ordered Cs₀.₅K₀.₅H (space group No. 160)
functional: DFT-PBEsol
ΔE_f: -0.19 eV atom⁻¹

NiLi7 (space group Fm-3m)
functional: SCAN
remark: doubtful: it includes the strain energy of another functional's geometry
ΔE_f: 0.11 eV atom⁻¹

LaHfCu2 (space group P4/mmm)
functional: DFT-HSE06
ΔE_f: -0.05 eV atom⁻¹

ordered Sn₀.₄Ge₀.₃Si₀.₃ (space group No. 160)
functional: MS2
remark: doubtful: it includes the strain energy of another functional's geometry
ΔE_f: 0.16 eV atom⁻¹

Mg₃GeTe₄ (space group No. 121)
functional: DFT-r2SCAN
ΔE_f: -0.71 eV atom⁻¹

CaBa₂S₃ (space group No. 164)
functional: DFT-r2SCAN
ΔE_f: -2.40 eV atom⁻¹

SnHfZn₂Mg₂O₈ (space group No. 12)
functional: DFT (LDA)
remark: doubtful: it includes the strain energy of another functional's geometry
ΔE_f: -2.64 eV atom⁻¹

MgYAu4 (space group F-43m)
functional: DFT-r2SCAN
ΔE_f: -0.53 eV atom⁻¹

HfPd (space group Cmcm)
functional: BEEF-vdW
ΔE_f: -0.61 eV atom⁻¹
experimental value: formation enthalpy = -134.8 kJ/mol, or -0.6986 eV/atom (high-temperature mixing calorimetry at 1400 K)

CsPtH2 (space group Cmcm)
functional: DFT-PBEsol
ΔE_f: -0.33 eV atom⁻¹

ordered CaZn₂Si₁.₅Ge₀.₅ (space group No. 38)
functional: DFT-PBEsol
remark: doubtful: it relaxed to a cell whose proportions differ from the given one's by over 8%
ΔE_f: -0.33 eV atom⁻¹

Cu₂BeGeSeS₃ (space group No. 8)
functional: SOGGA
ΔE_f: -0.46 eV atom⁻¹

Sc6SiGeC2 (space group Fm-3m)
functional: TPSS
ΔE_f: -0.81 eV atom⁻¹

Pb₃Si₄Ge₇ (space group No. 160)
functional: MS1
remark: doubtful: it includes the strain energy of another functional's geometry
ΔE_f: 0.23 eV atom⁻¹

GaPt₅P (space group No. 123)
functional: DFT-r2SCAN
ΔE_f: -0.50 eV atom⁻¹

Cd₂Si (space group No. 225)
functional: DFT-r2SCAN
ΔE_f: 0.21 eV atom⁻¹

ordered MgS₀.₈Se₀.₂ (space group No. 160)
functional: DFT-r2SCAN
ΔE_f: -1.62 eV atom⁻¹

SnGe5S2Te4 (space group Cm)
functional: PET-MAD-S 1.6 (machine-learned potential)
ΔE_f: -0.11 eV atom⁻¹

GaRh₆Hf (space group No. 123)
functional: rev-vdW-DF2
ΔE_f: -0.53 eV atom⁻¹

ZnCd3Se2Te2 (space group Amm2)
functional: DFT-r2SCAN
ΔE_f: -0.64 eV atom⁻¹

Be₂Ge₂BiSb₃ (space group No. 5)
functional: TM
remark: doubtful: it includes the strain energy of another functional's geometry
ΔE_f: 0.15 eV atom⁻¹

InCuPdHf (space group No. 216)
functional: PET-OMat-S (machine-learned potential)
ΔE_f: -0.44 eV atom⁻¹

ZrSnS3Se (space group P3m1)
functional: RPA@r²SCAN
ΔE_f: -1.17 eV atom⁻¹

TlLi₂AsI₆ (space group No. 148)
functional: optB88-vdW
ΔE_f: -1.03 eV atom⁻¹